rock-salt germanium telluride
functional: GW (G₀W₀@PBE)
calculated E_gap: 0.31 eV
experiment: GeTe (amorphous): optical gap 0.52 eV (298 K, photon energy where absorption coefficient is 100 cm-1)

BaCaMgTeO6 (F-43m, cubic)
functional: HSE06@PBE
calculated E_gap: 4.16 eV

Nb3MoS7Se (P3m1, trigonal)
functional: r²SCAN
calculated E_gap: 0.00 eV

GeInGaSe4 (I-4m2, tetragonal), lattice fixed to that of GeBiGaSe4
functional: r²SCAN
calculated E_gap: 0.00 eV

Ga5P3As2 (R3m), -2.25% biaxial strain in the (0001) plane
functional: GGA-PBE
calculated E_gap: 0.90 eV
experiment: unstrained GaAs0.4P0.6 (alloy, F-43m): band gap 2.1 eV (300 K)

ordered Ge0.5Si0.5O2 (Cmmm, orthorhombic), +3% axial strain along [010] at fixed cross-section
functional: LDA
calculated E_gap: 3.01 eV

ordered Ge0.25Si0.75 (R3m, rhombohedral), (0001)-plane biaxial strain: -1%
functional: HSE03
calculated E_gap: 0.85 eV

ordered Sc0.5Al0.5N (Cm, monoclinic), +3% axial strain along [001] at fixed cross-section
functional: r²SCAN
calculated E_gap: 3.41 eV